First-principles data

GaAl4BP6 in Cm by MS2 (remark: doubtful: it includes the strain energy of another functional's geometry) -> E_form -0.5 eV per atom
CZTS in Pmc21, No. 26 by r2SCAN -> E_form -0.5 eV per atom; vs observed: Cu2ZnSnS4 (I-4): formation enthalpy = -467.6 kJ/mol, or -0.6058 eV/atom
TaW7 intermetallic in P4/mmm, No. 123, -1% biaxial strain parallel to (100) by EAM (force field) -> V/N 16 Å³/atom
Co3AsO8 in R-3m, No. 166, external pressure of 5 GPa by r2SCAN -> cell length a 5.521 Å, c lattice constant 13.57 Å, density ρ 5.281 g/cm^3, average distance from each atom to its closest neighbor 1.840 Å, minimum first-shell distance around O 1.830 Å, longest O–X distance (X = first-shell neighbor) 1.886 Å
CH4N2Se in Pmc21, No. 26, sheared by +1.8% between the [100] and [001] axes by HSE06+D3 -> theoretical Eg^dir 4.038 eV, direction-averaged hole mass mh (harmonic mean) 1.129 m_e, energy difference ΔE with respect to the unstrained lattice -0.025 meV atom⁻¹, shearing stress (τ) 0.008 GPa
KZr3O6 in Cm by SevenNet-l3i5 (machine-learned potential) -> E_form -2.9 eV per atom
Pu3Ga intermetallic in P4mm, No. 99 by PBEsol -> ΘD (elastic) 171.3 K
RuPt2AgCu4 intermetallic in R-3m, No. 166 by GAM (remark: doubtful: it includes the strain energy of another functional's geometry) -> E_form 0.1 eV per atom